First-principles data

| crystal | space group | case | theory | remark | result | experiment |
|---|---|---|---|---|---|---|
| AgCuLa2Cd2P4 | Cm, no. 8 | - | r2SCAN | without LO-TO splitting | top zone-centre optical mode 308 cm^-1 | - |
| Cu2SrTe2 | I4/mmm, no. 139 | under uniaxial strain of +2.4% in the [100] direction | r²SCAN+D3(BJ) | - | computed energy band gap 0.7 eV | - |
| 2H-MoTe2 | P63/mmc | +2% uniaxial strain along [0001], other dimensions held | vdW-DF-cx | - | computed minimum vertical band gap 1.012 eV | unstrained MoTe2 (P63/mmc): smallest direct gap 1.06 eV (spectroscopic ellipsometry) |
| ordered Ge0.7Si0.3 | Imm2, no. 44 | - | PBEsol | - | cell volume per atom 22 Å³ per atom | - |
| GaPbTlCl6 | P3, no. 143 | - | PET-MAD-S 1.6 (machine-learned potential) | - | E_f -1.3 eV/atom | - |
| RhZrHf2 | P4/mmm, no. 123 | under uniaxial strain of -0.8% in the [110] direction | optB88-vdW | - | DOS within ~0.2 eV of EF 0.933 states/eV per atom; average electron speed at the Fermi level 3.522 10⁵ m/s; elastic strain energy 0.480 meV atom⁻¹; uniaxial tensile stress (negative in compression) -0.968 GPa | - |
| Al3Ir2Rh | P4/mmm, no. 123 | lattice fixed to that of RhNi2Al3 | r2SCAN | - | nearest-neighbor distance averaged over all atoms 2.511 Å; mean distance between the iridium site and the 8 closest atoms 2.525 Å | - |
| titanite-type CaGe2O5 | C2/c, no. 15 | under uniaxial strain of -1% in the [010] direction | r2SCAN | - | εs 11 | unstrained CaGe2O5 (phase not stated): static permittivity 10.9 (ceramic, at 10 GHz) |
| Sr2CoCu | R3m | - | r2SCAN | doubtful: the cell isn't fully relaxed | cell volume per atom 31 Å³ per atom | - |
| AlCuW | Imma, no. 74 | lattice fixed to that of TaCuAl | BEEF-vdW | - | DOS within ~0.2 eV of EF 0.363 states/eV per atom | - |
| Sc4P3Se | I4/mmm, no. 139 | - | HSE06 | - | computed energy band gap 0.0 eV | - |
| N2H8AtCl | F-43m, no. 216 | under 6 GPa pressure | PBEsol | - | εs 7 | - |
| Ba4ZnCd | P2/m | - | PBEsol | - | DOS within ~0.4 eV of EF 1.011 states/eV per atom; maximum zone-centre phonon frequency ω_max of the modelled cell 97.66 cm^-1; energy of mixing ΔE_mix (reference states: Ba2Zn and Ba2Cd, both in space group I4/mmm) 6.336 meV atom⁻¹ | - |
| Pt3YP | P4mm, no. 99 | under biaxial strain of -1% in the (001) plane | PBEsol | - | cell volume per atom 17 Å³ per atom | - |
| TiZnAg2S3Te | Cm, no. 8 | - | PBEsol | doubtful | mean clamped-ion dielectric constant 10.77; isotropically averaged refractive index n(λ → ∞) 3.282 | - |
| AuSr2N | R-3m, no. 166 | - | HSE06 | - | computed minimum vertical band gap 1.361 eV | - |
| Zr2HfCa3Sb6 | Cm, no. 8 | - | r²SCAN+rVV10 | doubtful: it includes the strain energy of another functional's geometry | energy of mixing ΔE_mix (reference states: CaZrSb2 and CaHfSb2, both in space group R3m) 0.181 meV atom⁻¹ | - |
| Mg2AuGaSe4 | I-42m | at 8 GPa | MN15 | - | computed minimum vertical band gap 3.762 eV | - |
| lutetium orthoniobate | Cmcm, no. 63 | - | SevenNet-0 (machine-learned potential) | - | GH 31.20 GPa; Hill Young's modulus EH 81.03 GPa; Poisson's ratio νH in the Hill approximation 0.299; vL (polycrystal) 4.361 km/s; transverse elastic wave velocity in the polycrystal 2.337 km/s; θD from elastic constants 307.8 K | - |
| CsCl-type iron monosilicide | - | under biaxial strain of -2% in the (111) plane | PET-MAD-S 1.6 (machine-learned potential) | - | cell volume per atom 10 Å³ per atom | - |
| RhCo4Ta3 | Cmmm, no. 65 | - | LDA | - | DOS within ~0.4 eV of EF 0.981 states/eV per atom | - |
| Be4CsP3 | P4/mmm, no. 123 | +2% strain along [100], no Poisson relaxation | MACE-MPA-0 (machine-learned potential) | - | elastic strain energy 2.953 meV atom⁻¹; uniaxial tensile stress (negative in compression) 2.678 GPa | - |
| BiHfLaO6 | P312, no. 149 | - | SCAN | doubtful | hole effective mass mh* harmonically averaged over directions 3.478 m_e | - |
| FrTl2NbSe3S | Cm | - | PBEsol | - | computed energy band gap 1.8 eV | - |
| V2O | P-3m1 | - | PBEsol | - | DOS within ~0.2 eV of EF 0.694 states/eV per atom; average electron speed at the Fermi level 2.503 10⁵ m/s; intraband plasma frequency ωp (isotropic average) 3.710 eV; unscreened plasma energy in the basal plane 4.342 eV; unscreened plasma frequency along c 1.897 eV; orientationally averaged ρλ figure of merit 12.13 10⁻¹⁶ Ω m² | - |
| ordered Si0.5Sn0.5 | R-3m, no. 166 | - | mTASK | - | DOS within ~0.2 eV of EF 0.133 states/eV per atom | - |
| Mo2W2Ta | I4/mmm, no. 139 | - | PBEsol | - | resistivity ρ at 300 K 5 μΩ-cm | - |
| SnTiZn2O6 | R3, no. 146 | - | HSE06 | - | computed minimum vertical band gap 4.736 eV | - |
| Ru3Ge2 | P-3m1, no. 164 | - | WC | - | DOS within ~0.2 eV of EF 1.215 states/eV per atom | - |
| InPd3Au2 | P-6m2, no. 187 | - | vdW-DF-cx | - | DOS within ~0.2 eV of EF 1.264 states/eV per atom | - |
| Zr3S2Se4 | R3, no. 146 | - | GFN1-xTB (tight binding) | doubtful: it relaxed to a cell whose proportions differ from the given one's by over 8% | GH 16.00 GPa; Hill Young's modulus EH 42.50 GPa; c11 89.83 GPa; c12 27.78 GPa; c13 23.25 GPa | - |
| WZn3N4 | I-42m, no. 121 | - | PET-OMat-S (machine-learned potential) | - | c44 80.99 GPa; Poisson's ratio νH in the Hill approximation 0.304; vL (polycrystal) 5.528 km/s; transverse elastic wave velocity in the polycrystal 2.933 km/s; θD from elastic constants 419.8 K | - |